First-principles data

Crystal, Symmetry, System, Theory, Result, expt.
LaTaN2O, No. 42, -, PBEsol, theoretical lowest direct bandgap 1.366 eV, "LaTaN2O (alloy, Imma): band gap = 2.0 eV (optical measurement)"
TaTiW4Mo2, No. 115, -, r²SCAN, volumetric mass density 15.02 g/cm^3; average nearest-neighbor distance 2.745 Å; lattice parameter along the a axis 4.487 Å; cell length c 6.349 Å; mean Ti-site bond distance (CN = 8) 2.743 Å, -
Ca2ZnTe3, No. 164, -, LDA, single-crystal elastic constant C13 36.29 GPa; single-crystal elastic constant C33 86.67 GPa; single-crystal elastic constant C44 28.99 GPa; isotropic Poisson ratio (VRH) 0.299; vL (polycrystal) 3.998 km/s; S-wave velocity of the polycrystalline material 2.139 km/s, -
211 MAX phase vanadium aluminum carbide, -, "-1.5% biaxial strain in (11-20), no Poisson relaxation", HSE06, lowest zone-centre optic mode frequency (negative when imaginary) 121.7 1/cm, -